## ordered GeS0.25Te0.75 (space group Pm)
rev-vdW-DF2 results
lattice constant a: 4.319 Å
lattice constant b: 4.115 Å
lattice constant c: 11.93 Å
density: 5.537 g/cm³
mean distance to the nearest neighbour: 2.713 Å
β of the conventional cell: 93.97 °

## rutile germanium(IV) oxide (space group P42/mnm), +1% biaxial strain in the (001) plane
PBE+D3(BJ)-ATM results
static permittivity: 15.8
measured: unstrained GeO2 (P42/mnm): static permittivity = 14.5 (single crystal, in the basal plane, infrared reflectance)

## 2H-Si0.5Ge0.5, +1.5% biaxial strain in the (0001) plane
SCAN results
mean electron mass: 0.14 m_e

## 15R-zinc monosulfide
r²SCAN+D4 results
energy of formation: -1.04 eV/atom
measured: ZnS (F-43m): formation enthalpy = -206 kJ/mol (298 K, thermochemical tables)

## ordered Ta0.5Nb0.5N (space group P-6m2)
PBE+rVV10L results
volume: 10.7 Å³/atom

## monoclinic disilver carbonate
PET-OMAD-S+D3(BJ) (machine-learned potential) results
lowest optical phonon at the zone centre (negative if imaginary): 16.80 cm⁻¹

## ordered GaSe0.875S0.125 (space group Cm)
PBE+D3(BJ) results
lattice constant a: 32.28 Å
lattice constant b: 3.751 Å
lattice constant c: 6.493 Å
density: 4.926 g/cm³
mean distance to the nearest neighbour: 2.441 Å
β of the conventional cell: 101.6 °

## rock-salt lithium chloride
RPBE results
mean electron mass: 0.48 m_e